Simulation summary

Q: What does HSE06 give for ordered Ga₀.₅Al₀.₅BN₂ in R3m, #160 (under 10 GPa)?
A: The calculated energy band gap is 3.96 eV.

Q: What does r2SCAN give for In₂Al₅P₃As₄ in R3m, #160 (-3% uniaxial deformation along [0001])?
A: The a is 4.067 Å, the c-axis lattice parameter is 67.24 Å, the ρ_calc is 3.916 g cm⁻³, the mean NN distance is 2.418 Å, the minimum first-shell distance around Al is 2.326 Å and the longest Al bond length in the first coordination shell is 2.466 Å.

Q: What does HSE06 give for NbCu₂ in P6/mmm, #191 (under 12 GPa) (remark: without LO-TO splitting)?
A: The maximum zone-center phonon frequency (no LO-TO splitting) is 268 cm⁻¹.

Task: estimate the PBEsol result for AgAl2S3I in Cm.
Answer: formation enthalpy -0.84 eV per atom

Task: estimate the r2SCAN result for wurtzite-kesterite Ag₂ZnSiS₄ (-3% strain along [001], no Poisson relaxation).
Answer: lowest q = 0 optical phonon frequency ν_opt (minus sign if imaginary) 31.66 cm⁻¹

Task: estimate the PBEsol+D3(BJ) result for ordered In₀.₂Al₀.₈P₀.₂As₀.₈ in R3m, #160 (+1.5% strain along [0001], no Poisson relaxation).
Answer: calculated smallest valence-to-conduction band gap at the same k-point 1.003 eV

Task: estimate the HSEsol result for B2 CoZr (remark: not the ground state).
Answer: total magnetic moment per atom 0.51 μB/atom

Q: What does r2SCAN+SOC give for TaPd₂ in Immm, #71?
A: The volume per atom is 15.5 Å3/atom.
Experimentally, TaPd2 (Immm) has a volume of 15.36 Å³/atom (diffraction).

Task: estimate the PBEsol result for V₂CGe MAX phase (under 9 GPa).
Answer: volume per atom 11.1 Å3/atom

Task: estimate the HSE06 result for AlIn₂BNP₃ in Cm, #8.
Answer: alloy formation enthalpy from the Cm parent compounds Al₃BNP₃ and In₃BNP₃ -43.82 meV/atom

Task: estimate the PBEsol+SOC result for YTiB₄ in Pmmm, #47 (1:1 superlattice).
Answer: N(E) within ~0.4 eV of EF 0.240 states/eV per atom

Q: What does Stillinger-Weber (force field) give for ordered HgS₀.₂Se₀.₂Te₀.₆ in R3m, #160 (-2% uniaxial deformation along [0001])?
A: The strain energy is 2.028 meV/atom and the uniaxial stress (+ tensile, − compressive) is -1.051 GPa.

Task: estimate the r2SCAN+D3(BJ)+SOC result for Sc₃Hf₂ZrP₆ in C2/m, #12.
Answer: calculated energy band gap 0.00 eV

Q: What does HSE06 give for Ba₂GeTe₄ in P2₁/m, #11?
A: The calculated smallest valence-to-conduction band gap at the same k-point is 1.276 eV.

Q: What does HISS+SOC give for NaAg₄Cl₅ in I4/mmm, #139 (-0.75% uniaxial deformation along [001])?
A: The volume per atom is 21.8 Å3/atom.

Q: What does r2SCAN give for Hf₃Rh₆Zn₂Ga in Immm, #71?
A: The a is 4.394 Å, the unit-cell parameter b is 6.284 Å, the c-axis lattice parameter is 13.17 Å, the ρ_calc is 12.36 g cm⁻³ and the mean NN distance is 2.692 Å.

Task: estimate the HSE06 result for Ba₃SrTa₂O₉ in P3̄m1, #164 (remark: without LO-TO splitting).
Answer: maximum zone-center phonon frequency (no LO-TO splitting) 850 cm⁻¹

Task: estimate the r2SCAN result for lead sesquioxide in P2₁/c, #14 (+3% uniaxial deformation along [100]).
Answer: static dielectric constant κ 28.3
Experiment gives unstrained Pb2O3 (P21/c) a static permittivity of 15 (powder, 300 K, dielectric measurement).

Q: What does TM give for FeNiCu₂ in P4mm, #99 (remark: doubtful: it includes the strain energy of another functional's geometry)?
A: The formation enthalpy is 0.04 eV per atom.

Q: What does HSE06 give for Sn₂ZrF₈ in C2/m, #12 ((001) plane strained biaxially by +2.4%)?
A: The calculated smallest valence-to-conduction band gap at the same k-point is 5.290 eV.

Task: estimate the rVV10 result for RbGaTe2 in I4/mcm.
Answer: formation enthalpy -0.70 eV per atom

Task: estimate the rVV10 result for hexagonal boron nitride (-0.75% uniaxial deformation along [11̄00]) (remark: without LO-TO splitting).
Answer: maximum zone-center phonon frequency (no LO-TO splitting) 1347 cm⁻¹
When unstrained BN (hexagonal, AA' stacking, P63/mmc) is measured, the highest zone-centre phonon is 1367 cm⁻¹ (infrared spectroscopy).

Q: What does optB88-vdW give for BeZnSi₂Sb₄ in I4̄, #82?
A: The calculated smallest valence-to-conduction band gap at the same k-point is 0.796 eV.

Task: estimate the PET-OMAD-S (machine-learned potential) result for TaNb₅As₂P₄ in Imm2, #44 ((001) plane strained biaxially by -1%).
Answer: volume per atom 15.9 Å3/atom